First-principles data

Within r2SCAN+rVV10, Au2SrGeS4 (I222) is found to have a mean atomic volume of 23.6 Å³ per atom.

Within r2SCAN meta-GGA, PdNi3Zr3As4 (Pm) is found to have a mean atomic volume of 16.8 Å³ per atom.

Within r2SCAN meta-GGA, In2ZnBaGe (Imm2) is found to have a mean atomic volume of 26.1 Å³ per atom.

Within r2SCAN+rVV10, TlCs2Cl4 (I4/mmm) is found to have a mean atomic volume of 36.0 Å³ per atom.

IrY3Sr (P21/m) was studied in r2SCAN meta-GGA, where its mean atomic volume equals 32.2 Å³ per atom.

Sn4PtSr (Cmcm) was studied in r2SCAN meta-GGA, where its mean atomic volume equals 25.9 Å³ per atom.

TiCeSbO6 (P312) was studied in r2SCAN+U, where its mean atomic volume equals 13.4 Å³ per atom.

Experimentally, C12H12Cu2N8 (P21/c) has a volume of 10.61 Å³/atom (123 K, diffraction). Within r2SCAN+rVV10, C12H12Cu2N8 (P21/c) is found to have a mean atomic volume of 10.0 Å³ per atom.

Experiment gives C8H11NO2S (P-1) a volume of 9.82 Å³/atom (299 K, diffraction). C8H11NO2S (P-1) was studied in r2SCAN+rVV10, where its mean atomic volume equals 9.0 Å³ per atom.

Within r2SCAN+rVV10, TiInS2 (P3m1) is found to have a mean atomic volume of 20.8 Å³ per atom.

NiCu4S4 (I-42m) was studied in r2SCAN meta-GGA, where its mean atomic volume equals 16.2 Å³ per atom.

Ca9Al4 (I4/m) was studied in r2SCAN meta-GGA, where its mean atomic volume equals 31.5 Å³ per atom.

Within r2SCAN+rVV10, PbYCuTe3 (Cmcm) is found to have a mean atomic volume of 28.7 Å³ per atom.

Within r2SCAN meta-GGA, Sn3Sr7N2 (Cmmm) is found to have a mean atomic volume of 29.1 Å³ per atom.

CaCr2O7 (P21) was studied in r2SCAN meta-GGA, where its mean atomic volume equals 17.0 Å³ per atom.

Within r2SCAN meta-GGA, CuLi7Si2 (Pnma) is found to have a mean atomic volume of 15.0 Å³ per atom.